We ran OFR2 on Pt4Au [C2/m] and found that its volume is 15 Å³ per atom.
When AlInSe2 [P4/mmm] is calculated with SOGGA, the density of states within about 0.4 eV of the Fermi level is 0.450 states/eV per atom, the highest zone-centre vibration of the computed cell is 177.0 cm⁻¹ and the energy of mixing from InSe and AlSe in the Fm-3m structure is 50.98 meV/atom.
When Ga2AlAsSb2 [Imm2] is calculated with DFT (PBEsol), the bulk modulus is 58 GPa.
We ran HSE06 hybrid DFT on Nb2AsP [Imm2] and found that its formation energy is -1.0 eV per atom.
When Hf2Pd [I4/mmm] is calculated with DFT (PBEsol), the density is 13.70 g/cm³, the mean distance to the nearest neighbour is 2.846 Å, the lattice constant a is 3.255 Å, the lattice constant c is 10.60 Å and the mean distance from the Hf site to its 14 nearest neighbours is 3.103 Å. In the lab, Hf2Pd (I4/mmm) shows a = 3.251, c = 11.061 Å (X-ray powder diffraction).
We ran PET-OMAD-S (machine-learned potential) on InBNP [P3m1] (under an applied pressure of 5 GPa) and found that its volume is 13 Å³ per atom.
We ran DFT-LDA on WPt3In2 [P4/mmm] and found that its density of states within about 0.2 eV of the Fermi level is 0.589 states/eV per atom.
We ran DFT (PBEsol) on Sr4SbPBr2 [I-4m2] (under an applied pressure of 2 GPa) (remark: without LO-TO splitting) and found that its highest zone-center phonon frequency is 258 cm⁻¹.
When ZnCrF6 [R-3] (uniaxial strain ε = -2.4% along [0001]) is calculated with MACE-MPA-0 (machine-learned potential), the energy relative to the unstrained cell is 1.506 meV/atom and the uniaxial stress, positive in tension is -1.532 GPa.
When SrMgSi [Pnma] is calculated with DFT-LDA, the volume is 24 Å³ per atom.
We ran HSE06 hybrid DFT on Ba2Au2SnAs [P-6m2] and found that its calculated band gap is 0.0 eV.
We ran HISS+SOC on Pb6CdTe7 [I4/mmm] and found that its calculated smallest direct gap is 0.383 eV.